First-principles data

compound  space group  system  theory  remark  result  expt.
LaYRu2Pb2Si2  P-1  -  DFT-HSE06  -  E_form -0.8 eV/atom  -
(0 0 1) SrHN surface  Cmcm, orthorhombic  13.6 Å thin film  DFT-HSE06  -  calculated band-gap energy 2.2 eV  -
(1 1 0) Ti2WRh surface  P4/mmm, tetragonal  6.6 Å thin film  DFT-HSE06  -  vacuum work function 4.5 eV  -
(1 0 1) Ba3Mg2 surface  P4/mmm, tetragonal  8.4 Å thin film  HSE03  -  calculated band-gap energy 0.0 eV  -
(1 0 0) TiMnSb surface  P4/nmm, tetragonal  6.1 Å thin film  BLYP  doubtful  vacuum work function 3.3 eV  -
Ba2CaGa2P4  C2/m, monoclinic  -  DFT-r2SCAN  -  volume 25 Å3/atom  -
TiNbCN  I41md  -  SevenNet-0 (machine-learned potential)  -  isotropic shear modulus μ (Hill approximation) 137.2 GPa; Young's modulus E in the Hill approximation 353.0 GPa; c11 586.9 GPa; c12 136.3 GPa; c13 125.8 GPa; c33 535.0 GPa  TiNbCN (alloy, Fm-3m): Young's modulus 460 GPa (sound velocity)
Co3NiAu2Cu2N2  Fmmm, orthorhombic  -  TASK  -  DOS near EF (about ±0.4 eV) 0.473 states/eV per atom; DOS spin polarization near EF -55.84 %; maximum site-projected spin moment 1.773 μB  -
Mn2GeBr6  C2/m, monoclinic  -  DFT-HSE06  -  maximum site-projected spin moment 4.657 μB  -
Hg4Zn4SeSTe6  P1, triclinic  -  DFT-HSE06  doubtful: it includes the strain energy of another functional's geometry  alloy formation enthalpy from the Cm parent compounds Hg2Zn2STe3 and Hg2Zn2SeTe3 -0.254 meV per atom  -
Mg4Zn3O7  R3, rhombohedral  neutral Zn vacancy, pure-element reservoirs, 28-atom supercell  LAK  doubtful: it includes the strain energy of another functional's geometry  energy of formation 5.0 eV  -
Na3LaCl6  R-3, rhombohedral  neutral Na vacancy (site 1 of 2), pure-element reservoirs, 30-atom supercell  DFT-r2SCAN  -  energy of formation 5.7 eV  -